Computed values

We ran DFT (PBEsol) on Al4GaAuSc [P4/mmm] and found that its density of states within about 0.2 eV of the Fermi energy is 0.381 states/eV per atom.

When Mg2HfZrAu4 [P4/mmm] is calculated with DFT-LDA, the density of states within about 0.2 eV of the Fermi energy is 0.477 states/eV per atom.

We ran revTPSS on Cu3SrSi2 [P6/mmm] (on the lattice of SrPt3Si2) and found that its density of states within about 0.2 eV of the Fermi energy is 0.430 states/eV per atom.

We ran DFT (PBEsol) on NiSi2 [Fm-3m] and found that its density of states within about 0.2 eV of the Fermi energy is 0.298 states/eV per atom, its average Fermi velocity is 6.564 10⁵ m/s, its directionally averaged bare plasma frequency is 5.486 eV and its directionally averaged resistivity–mean free path product is 13.10 10⁻¹⁶ Ω m². Experiment gives it a plasma energy of 4.6 eV.

When Ti2AgAl3 [Cmmm] (+0.75% biaxial strain in the (010) plane) is calculated with TPSS, the density of states within about 0.2 eV of the Fermi energy is 0.504 states/eV per atom.

When Al3Rh [Pm-3m] is calculated with r2SCAN meta-GGA, the density of states within about 0.2 eV of the Fermi energy is 0.268 states/eV per atom and the average Fermi velocity is 6.695 10⁵ m/s.

We ran AM05 on CuIrHf [Cmcm] (+0.8% biaxial strain in the (010) plane) and found that its density of states within about 0.2 eV of the Fermi energy is 0.578 states/eV per atom, its strain energy per atom is 1.675 meV/atom and its average of the two in-plane principal stresses (tension taken as positive) is 2.247 GPa.

When YCr2SiP [I4mm] is calculated with DFT-LDA (remark: not the ground state), the density of states within about 0.2 eV of the Fermi energy is 0.975 states/eV per atom, the spin polarization ratio near the Fermi energy is 40.14 % and the maximum local spin moment is 0.948 μ_B.